Computed values

1. bcc Fe [Im-3m], -2.4% uniaxial strain along [111], other dimensions held: TPSS DOS near EF (about ±0.2 eV) 0.842 states/eV per atom, average Fermi velocity 4.355 10⁵ m/s, spin polarization near EF 46.30 %, highest spin magnetic moment among all atomic sites 2.242 μ_B [experiment: unstrained Fe (Im-3m): ordered moment 2.2 μB (for Fe, polarized neutron diffraction)]
2. C20H12N4NiS8 [P-1, No. 2]: rVV10 cell volume per atom 12.4 Å3/atom [experiment: volume 13.13 Å³/atom (293 K, diffraction)]
3. Tl2Co [Fddd, No. 70]: r2SCAN cell volume per atom 21.0 Å3/atom
4. LuCu6N8 [Fm-3m], on the lattice of LuCu6O8: SevenNet-l3i5 (machine-learned potential) polycrystalline longitudinal elastic wave velocity vl 5.348 km s⁻¹, vt (polycrystal) 1.513 km s⁻¹, Debye temperature from elastic wave velocities 217.1 K